Simulation summary

compound & space group & system & observed & method & remark & volume [Å³/atom] \\
\hline
FeNiF6 & R-3 & - & - & SevenNet-l3i5 (machine-learned potential) & - & 12.8 \\
RbPbIBr$_2$ & Cmc2$_1$ & - & - & AM05 & - & 39.5 \\
HfGa2-type TiAl$_2$ & - & -2.4% isotropic strain within the (100) plane & unstrained TiAl2 (Cmmm): volume = 16.09 Å³/atom (diffraction) & MACE-MPA-0 (machine-learned potential) & - & 15.4 \\
Zn$_3$Hg$_2$S$_4$Te & Imm2 & -0.8% isotropic strain within the (001) plane & - & Stillinger-Weber (force field) & - & 23.3 \\
Ag$_2$InGaSeTe$_3$ & Cm & Cm-ordered, unlike-pair fraction 67% & - & MACE-MPA-0 (machine-learned potential) & - & 31.8 \\
Au12InSn2 & I4/m & - & - & DFT (PBEsol) & - & 18.0 \\
Mg$_4$PdHg$_2$ & R$\bar{3}$m & - & - & MACE-MPA-0 (machine-learned potential) & - & 21.0 \\
SiH$_8$ & I$\bar{4}$m2 & - & - & DFT-LDA & - & 8.0 \\
LiBi$_2$NbO$_6$ & R3 & R3-ordered, unlike-pair fraction 40% & - & PET-MAD-S 1.6 (machine-learned potential) & doubtful: a label or description may not fit the structure that was computed & 14.2 \\
Ta$_2$NbIr$_3$Ga$_3$ & Amm2 & Amm2-ordered, unlike-pair fraction 67% & - & r2SCAN meta-GGA & - & 15.5 \\
ScLuZr$_6$ & P$\bar{6}$m2 & - & - & BEEF-vdW & - & 24.0 \\
L1₂-ordered Pt$_3$Ag & - & +1% uniaxial strain parallel to [110] & unstrained Pt3Ag (Pm-3m): volume = 14.83 Å³/atom (diffraction) & EAM (force field) & - & 15.1 \\
Sc$_2$PdAuGa$_4$ & Amm2 & - & - & DFT (PBEsol) & - & 16.8 \\
Cs$_2$PbHgCl$_6$ & Fm$\bar{3}$m & -3.6% uniaxial strain parallel to [111] & - & r2SCAN meta-GGA & - & 32.8 \\
rokühnite (H$_4$FeO$_2$Cl$_2$) & - & - & volume = 12.57 Å³/atom (diffraction) & vdW-DF-cx & - & 11.4 \\
CdGa$_4$Sb$_4$Se & Cm & - & - & r2SCAN meta-GGA & - & 28.9 \\